Simulation summary

Li2MnN2 (P-3m1) by DFT-PBEsol → a-axis length 2.984 Å, c-axis length 5.328 Å
HfTiSe4 (P2_1/m) by DFT-r2SCAN → a-axis length 6.784 Å, unit cell dimension b 3.840 Å, c-axis length 10.65 Å, mass density 6.814 g/cm³, average nearest-neighbor distance 2.618 Å, interaxial angle β in the conventional cell 107.7 deg
orthorhombic platinum monosilicide by DFT-PBE → a-axis length 5.657 Å, unit cell dimension b 3.635 Å, c-axis length 5.978 Å [lab value: a = 5.577 Å (diffraction, on the paper's own axes)]
Pb2BrI3 (P3m1) by PBE+D3(BJ) → a-axis length 4.519 Å, c-axis length 13.63 Å
Al2SeS (P-6m2), with -2.25% equibiaxial strain applied parallel to (0001) by PBE+D3(BJ) → a-axis length 3.555 Å, c-axis length 16.23 Å
Nb6AlGa (Pm-3), Pb substituting for Ga, 1 in 4 by DFT-r2SCAN → a-axis length 5.193 Å, average nearest-neighbor distance at the 12-coordinate dopant site 2.987 Å, change in average atomic volume 1.543 %
MgZnSiO4 (I2_12_12_1), substitutional In on the Zn site, 1/4 substitution by DFT-PBEsol → a-axis length 6.533 Å, unit cell dimension b 6.973 Å, c-axis length 7.237 Å, average nearest-neighbor distance at the 4-coordinate dopant site 2.182 Å, change in average atomic volume 3.815 %
MgZn2O3 (R3), substitutional Sn on the Zn site (site 2 of 2), 1/8 substitution by DFT-r2SCAN → a-axis length 5.684 Å, c-axis length 15.82 Å, average nearest-neighbor distance at the 4-coordinate dopant site 2.289 Å, change in average atomic volume 3.829 %
AgAl3 (P4/mmm), with -1% equibiaxial strain applied parallel to (001) by DFT-PBE → a-axis length 2.860 Å, c-axis length 8.067 Å
3R-tungsten disulphide (R3m) by r2SCAN+D3(BJ) → a-axis length 3.169 Å, c-axis length 18.58 Å, mass density 7.641 g/cm³, average nearest-neighbor distance 2.404 Å, average interlayer spacing 6.195 Å [lab value: a = 3.16, c = 18.45 Å (3R), density = 7.73 g/cm³ (3R)]
TiNbCN (P4/mmm) by DFT-r2SCAN → a-axis length 3.098 Å, c-axis length 4.361 Å
Hf4AgZnAl6 (C2/m) by DFT-PBEsol → a-axis length 8.957 Å, unit cell dimension b 5.272 Å, c-axis length 9.137 Å, mass density 8.584 g/cm³, average nearest-neighbor distance 2.744 Å, interaxial angle β in the conventional cell 109.8 deg